SnGe2SeTe2 (P3m1, No. 156) was studied in DFT (PBE) (remark: without LO-TO splitting), where its top optical phonon equals 172 cm-1.

In the lab, undoped Bi2Te3 (rhombohedral tetradymite, R-3m) shows a band gap of 0.15 eV (spectroscopy). Within DFT-LDA, Pb substituting for Bi in Bi2Te3 (R-3m) (25% Pb) is found to have a theoretical widest gap near the Fermi level of 0.241 eV and a theoretical gap between filled and empty levels of 0.000 eV.

ordered InSb0.75As0.25 (P-43m, No. 215) was studied in DFT (PBE), where its energy of mixing from InAs and InSb in the F-43m structure equals 14.82 meV/atom.

Within r2SCAN meta-GGA, Ga2AlTiO6 (R3, No. 146) (remark: doubtful: it includes the strain energy of another functional's geometry) is found to have an energy of formation of -2.61 eV/atom.

As measured, IrSbS (Pca21) has a volume of 18.23 Å³/atom (diffraction). Within DFT-LDA, IrSbS (Pmn21, No. 31) is found to have a volume of 18.8 Å³/atom.

In2NP (Pmn21) was studied in DFT (PBEsol), where its lattice constant a equals 3.821 Å, its lattice constant b equals 7.787 Å, its lattice constant c equals 5.332 Å, its density equals 5.748 g/cm³, its mean distance to the nearest neighbour equals 2.254 Å and its shortest distance between two atoms equals 2.169 Å.

Neutral Va_Te (site 2 of 3) in ordered MoSe0.5Te1.5 (P3m1, No. 156) (24-atom host supercell) was studied in DFT-LDA, where its theoretical gap between filled and empty levels equals 0.000 eV.

Measurements on ZrO2 (P42/nmc) find a volume of 11.13 Å³/atom (diffraction). t-zirconium dioxide was studied in MACE-MPA-0+D3(BJ) (machine-learned potential), where its volume equals 11.5 Å³/atom.

Neutral H_i in Al4N3P (P-43m, No. 215) (64-atom supercell, elemental reference states) was studied in PET-OMAD-S (machine-learned potential), where its defect formation energy equals 0.27 eV.

Within Stillinger-Weber (force field), CdHg7Zn2Te10 (P1) is found to have a bulk modulus of 44 GPa.

CdPbF4 (R-3m, No. 166) was studied in MS2 (remark: doubtful: it includes the strain energy of another functional's geometry), where its energy of formation equals -2.20 eV/atom.

Within DFT (PBEsol), the (100) face of Sn2Li7 (Cmmm, No. 65) (9.7-Å-thick slab) is found to have a work function of 2.86 eV.

Within DFT (PBE), the (100) face of IrLaGe3 (I4mm, No. 107) (8.9-Å-thick slab) is found to have a work function of 4.10 eV.

Within HSE06+D3(BJ), TiSiC2 (P3m1, No. 156) is found to have a theoretical widest gap near the Fermi level of 1.868 eV and a theoretical gap between filled and empty levels of 1.868 eV.

N substituting for O (site 4 of 4) in BaSrTi2O6 (Amm2) (16.7% N) was studied in DFT (PBE), where its net spin moment of the cell equals 1 μB and its largest spin moment on one atom equals 0.253 μB.

Measurements on ZnCl2 (P21/c) find a volume of 25.33 Å³/atom (diffraction). δ-zinc dichloride was studied in r2SCAN meta-GGA, where its volume equals 25.2 Å³/atom.